Calculated properties

double perovskite Ba$_2$YSbO$_6$ by r²SCAN+D3(BJ) → volume 15 Å³/atom
orthorhombic In$_3$AlP$_3$As in Amm2, no. 38, biaxially strained by -1.2% in the (010) plane by PBEsol → volume 24 Å³/atom
Sc6Ir3NiPd2 in Cmmm by PBEsol → volume 16 Å³/atom
TiMo2Ru in I4/mmm by PBEsol → volume 15 Å³/atom
cubic In$_4$SbAs$_3$ in Pm-3m, no. 221 by r2SCAN → volume 24 Å³/atom
monoclinic Ca$_2$Cu$_4$Se$_3$S in Cm, no. 8 by HSE06 → volume 19 Å³/atom
Ta4SiC in P2/m by rev-vdW-DF2 → volume 16 Å³/atom
trigonal intermetallic Hf$_2$VRh$_9$ in P-3m1, no. 164 by PBEsol → volume 14 Å³/atom
monoclinic CuAgB$_2$S$_2$Se$_2$ in C2, no. 5, biaxially strained by -0.8% in the (010) plane by LDA → volume 16 Å³/atom
rhombohedral lanthanum ruthenium germanide (LaRuGe$_2$) in R-3m, no. 166 by LDA → volume 19 Å³/atom
orthorhombic cesium lutetium indium fluoride (CsLuInF$_7$) in Amm2, no. 38 by SevenNet-0 (machine-learned potential) → volume 17 Å³/atom
tetragonal intermetallic Ba$_2$SrLa$_3$Ca$_6$ in I4mm, no. 107, biaxially strained by +3% in the (110) plane by CHGNet 0.3.0 (machine-learned potential) → volume 46 Å³/atom
TiTaSb in I4/mmm by HSE03 → volume 19 Å³/atom
tetragonal silver zinc indium sulfide (AgZn$_2$InS$_4$) in I-42m, no. 121 by r²SCAN+rVV10 → volume 22 Å³/atom
rhombohedral Ge$_3$Sn$_6$C in R3m, no. 160 by r2SCAN → volume 27 Å³/atom
wurtzite CdSe in P6$_3$mc, no. 186, biaxially strained by +1.6% in the (11-20) plane by Stillinger-Weber (force field) → volume 28 Å³/atom; vs measured: unstrained CdSe (P63mc): volume 28.05 Å³/atom (diffraction)
La2Y2PSbBi2 in P2/m by HISS → volume 31 Å³/atom
kesterite Ag$_2$ZnSiS$_4$, +1.6% uniaxial deformation along [110] by r²SCAN+D3(BJ)-ATM → volume 21 Å³/atom
Pb2ZnSnTe4 in R3m by r2SCAN → volume 33 Å³/atom
cubic intermetallic MgLaScCd in F-43m, no. 216, +2% uniaxial deformation along [100] by TM → volume 26 Å³/atom
Pt4Ge4TeS3 in R3 by r²SCAN+SOC → volume 18 Å³/atom
monoclinic Ca$_2$P$_2$O$_7$ in C2/m, no. 12 by HSE06 → volume 13 Å³/atom; vs measured: Ca2P2O7 (P41): volume 12.27 Å³/atom (diffraction)
tetragonal intermetallic LaCu$_2$Au in P4/mmm, no. 123 by HSE06 → volume 21 Å³/atom
tetragonal silver cadmium indium selenide (AgCd$_2$InSe$_4$) in I-42m, no. 121 by HSE06 → volume 29 Å³/atom
orthorhombic GaAlAsN in Pmc2$_1$, no. 26 by PBEsol → volume 16 Å³/atom
InGaN2 in R-3m, +1.6% biaxial strain in the (10-10) plane by LAK → volume 11 Å³/atom
Sc2InSe in R3m by PBEsol → volume 22 Å³/atom
tetragonal Ba$_2$AlO$_3$Br in P4/nmm, no. 129 by r²SCAN+D3(BJ) → volume 18 Å³/atom
monoclinic SnSi$_6$C in Pm, no. 6 by r2SCAN → volume 19 Å³/atom
GaAl2PSb2 in P3m1, +2.4% biaxial strain in the (0001) plane by MS-B86bl → volume 28 Å³/atom
orthorhombic Ag$_2$SiS$_3$ in Cmc2$_1$, no. 36 by LDA → volume 20 Å³/atom
trigonal RbAgSiF$_6$ in P312, no. 149 by PET-MAD-S 1.6 (machine-learned potential) → volume 17 Å³/atom